PdV (P4/mmm) / DFT-r2SCAN / volume 14 Å³/atom
α-Sn (Fd-3m), -1% biaxial strain in the (111) plane / PET-MAD-S 1.6 (machine-learned potential) / volume 35 Å³/atom; vs experiment: unstrained Sn (Fd-3m): volume = 34.19 Å³/atom (diffraction)
AgBr3 (R-3m) / DFT-PBEsol / volume 30 Å³/atom
GeMoSi (P-62m) / DFT-PBEsol / volume 15 Å³/atom
ReSi (P213) / r2SCAN+SOC / volume 14 Å³/atom; vs experiment: volume = 13.61 Å³/atom (diffraction)
LiPSn (P6_3mc) / DFT-r2SCAN / volume 21 Å³/atom
GaIn2N5Sc2 (C2/m) / DFT-PBEsol / volume 11 Å³/atom
CoIrNb2Si4Zr2 (C222) / DFT-PBEsol / volume 16 Å³/atom
L12 Ni3Sn (Pm-3m) / DFT-HSE06 / volume 12 Å³/atom; vs experiment: volume = 13.03 Å³/atom (diffraction)
AgCaGaTe3 (Cm) / PET-MAD-S 1.6 (machine-learned potential) / volume 35 Å³/atom
Cd5Zn (P-6m2) / optB86b-vdW / volume 21 Å³/atom
AgC4InN4 (P-43m) / r2SCAN+D3(BJ)-ATM / volume 26 Å³/atom
Al5As2BiSe3 (Pmm2) / MS1 / volume 26 Å³/atom
lanthanum oxysulphide (I4/mmm) / DFT-r2SCAN / volume 20 Å³/atom; vs experiment: La2O2S (P-3m1): volume = 19.70 Å³/atom (diffraction)
TaCu3 (Fm-3m) / DFT-r2SCAN / volume 13 Å³/atom
Cd3Hg2Se3Te2 (Cm) / DFT-HSE06 / volume 31 Å³/atom
InGa2Al3Sb6 (P3m1), -2% biaxial strain in the (11-20) plane / r2SCAN+SOC / volume 29 Å³/atom
Cu3Au-type Cu3Pt / MACE-MPA-0 (machine-learned potential) / volume 13 Å³/atom
Ta3C2 (R-3m) / r2SCAN+rVV10 / volume 13 Å³/atom
magnesium sulphate (Cmcm) / PET-OMAD-S (machine-learned potential) / volume 11 Å³/atom; vs experiment: volume = 11.03 Å³/atom (300 K, diffraction)
Ag2HgS4Sn (I-42m) / PBE0-1/3 / volume 25 Å³/atom
MgHgTe2 (R3m) / PET-OMat-S (machine-learned potential) / volume 36 Å³/atom
H4PtRb2 (I4/mmm) / DFT-r2SCAN / volume 21 Å³/atom
S6SeSn4Te (R3m) / DFT-HSE06 / volume 25 Å³/atom
B2In2PSb3 (P3m1) / optB88-vdW / volume 24 Å³/atom
Ba3Br2H6Sr (Cm) / DFT-PBEsol / volume 20 Å³/atom
BeTe4Zn3 (I-42m), +1% biaxial strain parallel to (001) / OFR2 / volume 27 Å³/atom
Pt5Ta (Cmmm) / DFT-PBEsol / volume 15 Å³/atom
Al2BGaN4 (I-4), at a pressure of 3 GPa / TM / volume 9 Å³/atom
Ga2YZn2 (Fmmm) / DFT-r2SCAN / volume 18 Å³/atom
Ba2CdIn2MgPt4 (C222) / DFT-r2SCAN / volume 24 Å³/atom
cobalt monosilicide (Pnma) / HISS / volume 11 Å³/atom